Simulation summary

trigonal AlNO$_{4}$ (P3$_{1}$21) | r2SCAN meta-GGA (remark: doubtful: it includes the strain energy of another functional's geometry) | formation enthalpy: -1.05 eV per atom
hexagonal CrNbN$_{2}$ (P$\bar{6}$m2), keeping the NbVN$_{2}$ lattice | GGA-PBE | magnetization M: 0.20 Bohr magnetons per atom
orthorhombic MnTe (Cmcm), +1.5% biaxial strain parallel to (001) | GGA-PBEsol | mean atomic volume: 21.6 Å³/atom; vs experiment: unstrained MnTe (P63/mmc): volume = 24.89 Å³/atom (diffraction)
monoclinic Bi$_{3}$Li$_{2}$NaS$_{6}$ (C2/m), +3% biaxial strain parallel to (010) | GGA-PBEsol | average electron effective mass: 0.25 m_0
Pb5HgS6 (P-6m2) | GGA-PBEsol (remark: doubtful: the gap is so narrow that the bands may be crossed or inverted) | computed lowest direct bandgap: 1.239 eV
CsLaNb2O7 (P4/mmm), +1% uniaxial strain along [100] | RPBE | directional harmonic mean hole mass ⟨1/m$_{h}$*⟩⁻¹: 1.596 m_0
hexagonal CrWP$_{2}$Cl$_{2}$ (P$\bar{6}$m2), under an applied pressure of 1.5 GPa | DFT-LDA | density of electronic states g(E) within roughly 0.2 eV on either side of the Fermi level: 0.808 states/eV per atom
monoclinic ordered Mg$_{0.5}$Cd$_{0.25}$Zn$_{0.25}$Se (Pm) | GGA-PBEsol | mean atomic volume: 25.7 Å³/atom
PtPdGe2 (Pmn21) | GGA-PBE | mean atomic volume: 16.7 Å³/atom
rhombohedral ordered Ge$_{0.25}$Si$_{0.75}$ (R3m) | GGA-PBE | lowest zone-center optical phonon frequency (negative if imaginary): 95.68 cm-1
orthorhombic Ni$_{3}$Ho$_{2}$Ge$_{2}$ (Pmma) | GGA-PBE | cell length a: 9.029 Å | unit cell dimension b: 3.985 Å | c: 6.661 Å
hexagonal SnWSe$_{4}$ (P$\bar{6}$m2), keeping the WSnS$_{4}$ lattice | HSE06 hybrid DFT | computed band gap: 0.00 eV
Fe3Co6InAl2 (Immm), -1.2% biaxial strain in the (001) plane | GGA-PBEsol | mean atomic volume: 11.5 Å³/atom
monoclinic ordered Sn$_{0.25}$Ge$_{0.5}$Si$_{0.25}$O$_{2}$ (P2/m), +1% biaxial strain parallel to (001) | GW (G₀W₀@PBEsol) | computed lowest direct bandgap: 3.596 eV
monoclinic GaInO$_{3}$ (Cm), +1% uniaxial deformation along [010] | SevenNet-0 (machine-learned potential) | mean atomic volume: 12.8 Å³/atom; vs experiment: unstrained GaInO3 (P63/mmc): volume = 11.42 Å³/atom (diffraction)
β-In$_{2}$Se$_{3}$ | DFT-LDA | lowest zone-center optical phonon frequency (negative if imaginary): -43.90 cm-1
Ga2SeS (P-6m2) | PBE+D3(BJ) | mean atomic volume: 23.0 Å³/atom
Sc2I3Br3 (R3) | SevenNet-0+D3(BJ) (machine-learned potential) | mean atomic volume: 34.4 Å³/atom
orthorhombic SiO$_{2}$ (C222$_{1}$), -2% biaxial strain parallel to (001) | r2SCAN meta-GGA | distance from oxygen to the furthest atom in its first coordination sphere: 1.615 Å
Ir4GeSi (P-6m2), at 6 GPa | revPBE | density of electronic states g(E) within roughly 0.2 eV on either side of the Fermi level: 0.474 states/eV per atom
orthorhombic ordered Ge$_{0.8}$Si$_{0.2}$ (Imma), (010) biaxial strain, ε$_{∥}$ = -2.25%, ε$_{⊥}$ = 0 | GGA-PBEsol | mean nearest-neighbour distance: 2.392 Å | shortest Ge–X distance (X in the first shell): 2.393 Å | distance from germanium to the furthest atom in its first coordination sphere: 2.423 Å
LaAgOS (P3m1), -0.8% biaxial strain in the (0001) plane | GGA-PBE (remark: doubtful: the gap is so narrow that the bands may be crossed or inverted) | computed band gap: 0.11 eV
monoclinic TaPO (P2$_{1}$/c) | MACE-MPA-0 (machine-learned potential) | arithmetic mean of the Voigt and Reuss shear moduli: 37.56 GPa | Hill-averaged Young's modulus: 101.6 GPa | ν$_{H}$: 0.352 | isotropic aggregate V$_{P}$: 4.338 km/s | transverse elastic wave velocity in the polycrystal: 2.071 km/s | Debye characteristic temperature from elastic data: 285.0 K
tetragonal ordered ZrIn$_{1.5}$Al$_{1.5}$ (P$\bar{4}$m2) | GGA-PBE | cell length a: 4.303 Å | c: 8.636 Å | mass density: 6.311 g/cm3 | mean nearest-neighbour distance: 3.012 Å | shortest Zr–X distance (X in the first shell): 2.998 Å | distance from zirconium to the furthest atom in its first coordination sphere: 3.099 Å